First-principles data

compound & space group & experiment & method & result \\
\hline
Gd2Al & Pnma & - & r2SCAN meta-GGA & highest magnetic moment on any atom 7.47 Bohr magnetons; magnetization 2.19 T; magnitude of the spin polarization at the Fermi level 31 %; FM stabilisation energy against the most favourable competing order 12 meV per magnetic atom \\
Fe$_{2}$As & P4/nmm & ordered moment 2.05 μB (for Fe, 290 K, Fe II site) & r2SCAN+rVV10 & highest magnetic moment on any atom 2.91 Bohr magnetons; magnetization 0.00 T; magnitude of the spin polarization at the Fermi level 0.0 %; FM stabilisation energy against the most favourable competing order -5.7 meV per magnetic atom \\
BaTh₂FeAs₆ & P2₁/m & - & r2SCAN meta-GGA & highest magnetic moment on any atom 2.95 Bohr magnetons; magnetization 0.00 T; magnitude of the spin polarization at the Fermi level 0.0 %; FM stabilisation energy against the most favourable competing order -271 meV per magnetic atom \\
LaAs$_{2}$ & P2$_{1}$/c & LaAs2 (high-temperature LaAs2 type (above 750 C), C2/c): density 6.389 g/cm³ (B2/b setting, gamma = 135.16 deg, X-ray diffraction) & r2SCAN meta-GGA & crystallographic density D$_{x}$ 6.28 g cm⁻³; energy relative to competing phases -12 meV atom⁻¹; cohesive energy (E$_{coh}$) 4.46 eV/atom \\
Rb3ScF6 & Fm-3m & - & DFT (PBE) & crystallographic density D$_{x}$ 3.32 g cm⁻³; energy relative to competing phases 27 meV atom⁻¹; cohesive energy (E$_{coh}$) 4.60 eV/atom \\
Fe$_{3}$ZrF$_{13}$ & R$\bar{3}$m & - & r2SCAN meta-GGA & crystallographic density D$_{x}$ 3.25 g cm⁻³; energy relative to competing phases 59 meV atom⁻¹; cohesive energy (E$_{coh}$) 4.81 eV/atom \\
BeB2 & F-43m & BeB2 (hexagonal, P6/mmm): density 2.42 g/cm³ (theoretical density) & DFT (PBE) & crystallographic density D$_{x}$ 2.54 g cm⁻³; energy relative to competing phases -8 meV atom⁻¹; cohesive energy (E$_{coh}$) 5.43 eV/atom \\
Sc$_{2}$Ni$_{2}$Pb & Cmmm & - & r2SCAN meta-GGA & average volume per atom 18 Å^3/atom \\
KMn$_{4}$AsS$_{3}$ & Amm2 & - & r2SCAN meta-GGA & highest magnetic moment on any atom 3.89 Bohr magnetons; magnetization 0.00 T; FM stabilisation energy against the most favourable competing order -496 meV per magnetic atom \\
NaOH & R3m & NaOH (Cmcm): formation enthalpy -425.8 kJ/mol (298 K) & r2SCAN+rVV10 & formation energy from the elements -1.4 eV/atom \\
RhTeCl & Pmmn & - & r2SCAN+rVV10 & average volume per atom 23 Å^3/atom \\
skutterudite LaRu$_{4}$Sb$_{12}$ & - & band gap 0 eV (filled skutterudite, a metal, no gap) & r2SCAN meta-GGA & calculated band gap 0.0 eV \\
LiTa(BO$_{3}$)$_{2}$ & R$\bar{3}$ & - & r2SCAN meta-GGA & formation energy from the elements -2.7 eV/atom \\
K$_{3}$Cu$_{3}$Mn$_{2}$O$_{10}$ & Cm & - & r2SCAN+U & highest magnetic moment on any atom 2.66 Bohr magnetons; magnetization 0.00 T; FM stabilisation energy against the most favourable competing order -43 meV per magnetic atom \\
KNa$_{2}$LiBe$_{2}$F$_{8}$ & P$\bar{3}$ & - & r2SCAN meta-GGA & average volume per atom 11 Å^3/atom \\
Na$_{2}$TeO$_{3}$ & P2$_{1}$ & Na2TeO3 (P21/c): volume 14.67 Å³/atom (diffraction) & r2SCAN meta-GGA & average volume per atom 15 Å^3/atom \\